{"formula": "ZrNbGa", "sg": "P4/nmm", "case": "neutral Nb vacancy, 24-atom cell", "xc": "r2SCAN meta-GGA", "mean radial shift ⟨Δr⟩ of the defect's first neighbours (negative if inward) [Å]": -0.035, "largest host-atom relaxation distance [Å]": 0.133}
{"formula": "cubic NiCo3Fe12", "sg": "Pm-3m", "xc": "DFT-LDA", "transverse sound velocity v_t of the polycrystalline aggregate [km/s]": 3.465, "Debye temperature derived from elastic moduli [K]": 524.9}
{"formula": "Pd2Ni", "sg": "C2/m", "case": "Ag substituting for Pd (12-fold site), 1 in 24", "xc": "DFT (PBEsol)", "density of states within about 0.4 eV of the Fermi energy [states/eV per atom]": 1.520, "spin polarisation of the electronic states near the Fermi level [%]": -46.40, "net magnetic moment of the simulation cell (spin only) [Bohr magnetons]": 16.05, "maximum spin magnetic moment on a single atom [Bohr magnetons]": 0.877}
{"formula": "tetragonal Ga2Cu8ScGd", "sg": "P-4m2", "xc": "DFT (PBEsol)", "atomic volume [Å3/atom]": 14.0}
{"formula": "orthorhombic Bi2In2CuAg", "sg": "F222", "case": "neutral missing Ag atom (v_Ag), 36-atom supercell, referenced to the pure elements", "xc": "HSE06 hybrid DFT", "remark": "doubtful: it includes the strain energy of another functional's geometry", "energy of formation [eV]": 0.13}
{"formula": "tetragonal NiRh2Ta(100) surface", "sg": "I4/mmm", "case": "t_film = 3.9 Å", "xc": "mBEEF", "workfunction [eV]": 4.62}
{"formula": "tetragonal RuTa2(110) surface", "sg": "P4/mmm", "case": "t_film = 4.5 Å", "xc": "r2SCAN+D3(BJ)", "specific surface energy [J/m2]": 2.97}
{"formula": "hexagonal CaBa5", "sg": "P-62m", "xc": "r2SCAN+SOC", "atomic volume [Å3/atom]": 61.4}
{"formula": "orthorhombic GaAl2Zn2AuY3", "sg": "Amm2", "xc": "BEEF-vdW", "density of states within about 0.4 eV of the Fermi energy [states/eV per atom]": 0.515, "alloy formation enthalpy from the P-62m parent compounds Y3AuZn2Al3 and Y3AuZn2Ga3 [meV/atom]": -2.350}
{"formula": "Fe3PtNi4", "sg": "I4/mmm", "case": "Co substituting for Pt, 1 in 4", "xc": "r2SCAN meta-GGA", "substitutional energy [eV]": 0.34}
{"formula": "hexagonal PbKP", "sg": "P6_3mc", "case": "C incorporated on the P sublattice (C_P), 12.5% C doping", "xc": "MS-PBEl", "net magnetic moment of the simulation cell (spin only) [Bohr magnetons]": 0.997, "maximum spin magnetic moment on a single atom [Bohr magnetons]": 0.276}
{"formula": "rhombohedral SnLa2I2", "sg": "R-3m", "case": "Sr incorporated on the La sublattice (Sr_La), 1 out of 14", "xc": "optPBE-vdW", "remark": "doubtful: it includes the strain energy of another functional's geometry", "substitutional energy [eV]": 0.41}
{"formula": "monoclinic Sn6InCu3Au2", "sg": "Cm", "case": "neutral missing Sn atom (v_Sn) (next to 2 Au, 3 Cu, 1 In and 3 Sn), 36-atom supercell, referenced to the pure elements", "xc": "SevenNet-0 (machine-learned potential)", "energy of formation [eV]": 0.08}
{"formula": "tetragonal InSc", "sg": "P4/mmm", "case": "Zr incorporated on the Sc sublattice (Zr_Sc), 1 out of 16", "xc": "MS-B86bl", "density of states within about 0.4 eV of the Fermi energy [states/eV per atom]": 0.832}
{"formula": "rutile-type SiO2", "xc": "r2SCAN meta-GGA", "atomic volume [Å3/atom]": 7.8, "measured": "volume = 7.77 Å³/atom (diffraction)"}
{"formula": "tetragonal Al2Co3Si(110) surface", "sg": "P4/mmm", "case": "t_film = 5.9 Å", "xc": "HISS", "remark": "doubtful: the result may owe much to the strain of another method's geometry", "workfunction [eV]": 4.61}
{"formula": "trigonal NbHfTe4", "sg": "P-3m1", "case": "neutral Hf antisite on the Nb site (Hf_Nb), 24-atom supercell, referenced to the pure elements", "xc": "vdW-DF-cx", "remark": "doubtful: it includes the strain energy of another functional's geometry", "energy of formation [eV]": -1.23}
{"formula": "Ta2Nb2Mn", "sg": "I4/mmm", "xc": "vdW-DF-cx", "remark": "doubtful: it includes the strain energy of another functional's geometry", "formation enthalpy [eV/atom]": -0.07}
{"formula": "tetragonal Cu3CoTi4", "sg": "P4mm", "case": "Mg incorporated on the Ti sublattice (Mg_Ti) (site 1 of 3), 1 out of 16", "xc": "r2SCAN meta-GGA", "lattice constant a [Å]": 4.352, "c-axis lattice parameter [Å]": 5.956, "doped-site bond distance d_avg, averaged over the 14 nearest neighbours [Å]": 2.882, "per-atom volume change ΔV/V_0 [%]": 1.894}
{"formula": "monoclinic AlIn4P2As3", "sg": "Cm", "xc": "PET-OMAD-S (machine-learned potential)", "bulk modulus B_0 [GPa]": 61}
{"formula": "NbRh", "sg": "Pmma", "case": "Ti substituting for Nb (site 2 of 2), 1 in 12", "xc": "DFT (PBEsol)", "remark": "doubtful", "substitutional energy [eV]": -0.41}
{"formula": "orthorhombic Cu2Pt3Co(110) surface", "sg": "Pmm2", "case": "t_film = 8.7 Å", "xc": "HSE06 hybrid DFT", "density of states within about 0.2 eV of the Fermi energy [states/eV per atom]": 0.328, "spin polarisation of the electronic states near the Fermi level [%]": -21.72, "maximum spin magnetic moment on a single atom [Bohr magnetons]": 2.501}
{"formula": "tetragonal AlInMg(100) surface", "sg": "P4/nmm", "case": "t_film = 7.7 Å", "xc": "HSE12s", "remark": "doubtful", "density of states within about 0.2 eV of the Fermi energy [states/eV per atom]": 0.445}
{"formula": "orthorhombic In2Pd(010) surface", "sg": "Fddd", "case": "t_film = 9.8 Å", "xc": "HSE06 hybrid DFT", "density of states within about 0.2 eV of the Fermi energy [states/eV per atom]": 0.303}